- IrPdNi2Si4 (Pm): SevenNet-0 (machine-learned potential) (remark: doubtful: it relaxed to a cell whose proportions differ from the given one's by over 8%; without LO-TO splitting) highest optical phonon frequency at Γ 381 cm^-1
- 2H-molybdenum(IV) telluride, P = 0.5 GPa: r²SCAN+rVV10 (remark: without LO-TO splitting) highest optical phonon frequency at Γ 294 cm^-1 [experiment: MoTe2 (P63/mmc) at ambient pressure: highest zone-centre phonon = 290 cm⁻¹ (micro-Raman)]